Calculated properties

r²SCAN run on B-V2O5 (No. 15) finished: V/N = 10.2 A^3/atom [measured: V2O5 (Pmmn): volume = 12.80 Å³/atom (292 K, diffraction)]
r²SCAN run on tetragonal Ba1 F1 Ir1 Sb1 (No. 129) finished: V/N = 22.6 A^3/atom
PET-MAD-S 1.6 (machine-learned potential) run on Ti4NbVSi4 (P4/m) finished: V/N = 14.9 A^3/atom
PBEsol run on Tl2CSe3 (C2/c) finished: V/N = 25.5 A^3/atom